DFT results

crystal & symmetry & case & experimental value & functional & remark & result \\
\hline
cubic Cs2NaFeBr6 (cesium sodium iron bromide) & Fm-3m & - & - & M06-SX & not the ground state & largest single-site spin moment (m_max) 4.112 μB \\
cubic Sr2CrTaO6 (strontium chromium tantalum oxide) & Fm-3m & ferromagnetic (111) sheets with alternating magnetization & - & r²SCAN & - & largest single-site spin moment (m_max) 2.755 μB; energy referenced to the state obtained from a ferromagnetic (FM) initial guess -24.53 meV per Cr atom \\
Ba2LaRuO6 & R-3 & +1.6% uniaxial strain along [1-100] & unstrained Ba2LaRuO6 (P-1): ordered moment 1.96 μB (powder, for Ru, neutron diffraction) & PBEsol & - & largest single-site spin moment (m_max) 1.498 μB; strain energy per atom 0.755 meV per atom; uniaxial normal stress (compression negative) 1.466 GPa \\
tetragonal NiNb2O6 (nickel(II) niobate) & P4_2/mnm & - & - & HSE06 & - & largest single-site spin moment (m_max) 1.752 μB \\
hexagonal VAlO3 (vanadium aluminum oxide) & P6_3/mmc & parallel spin configuration & - & HSE06 & - & largest single-site spin moment (m_max) 1.872 μB \\
gamma-manganous sulfide & P6_3mc & 90-degree spiral spin configuration & MnS (wurtzite, P63mc): ordered moment 5 μB (for Mn) & HSE06 & - & largest single-site spin moment (m_max) 4.478 μB \\
monoclinic V2ReS3Se3 & Cm & lattice parameters set to Mo2ReS3Se3 values & - & r²SCAN+D3(BJ) & - & largest single-site spin moment (m_max) 0.744 μB \\
tetragonal MnGe2SeTe2 & I4/mmm & - & - & HSE06 & not the ground state & largest single-site spin moment (m_max) 4.702 μB \\
trigonal KLiMnCl6 (potassium lithium manganese chloride) & P312 & - & - & SCAN+rVV10 & - & largest single-site spin moment (m_max) 2.940 μB \\
rhombohedral BiY2FeO6 (bismuth yttrium iron oxide) & R3 & - & - & LDA & not the ground state & largest single-site spin moment (m_max) 3.853 μB \\
monoclinic La2FeAlO6 (lanthanum iron aluminum oxide) & C2/m & +3% equibiaxial strain in (001) & - & PBEsol & - & largest single-site spin moment (m_max) 3.960 μB; strain energy per atom 20.38 meV per atom; average in-plane stress (σxx + σyy)/2 (tensile > 0) 9.388 GPa \\
K2BaIrO4 & I-4m2 & -1% biaxial strain in the (001) plane & - & HSE06 & - & largest single-site spin moment (m_max) 1.731 μB; strain energy per atom 2.371 meV per atom; average in-plane stress (σxx + σyy)/2 (tensile > 0) -1.943 GPa \\
tetragonal ErHf2Ga4 intermetallic & I4/mmm & - & - & PBEsol & - & largest single-site spin moment (m_max) 2.548 μB \\
trigonal TaNb2MoCo8 intermetallic & P3m1 & P = 10 GPa & - & rev-vdW-DF2 & doubtful & largest single-site spin moment (m_max) 0.000 μB \\
MoInF6 & Fm-3m & - & - & HSE06 & - & largest single-site spin moment (m_max) 2.631 μB \\
monoclinic Sn2MnSe3S3 & Cm & +1.5% equibiaxial strain in (001) & - & HSE06 & - & largest single-site spin moment (m_max) 3.748 μB \\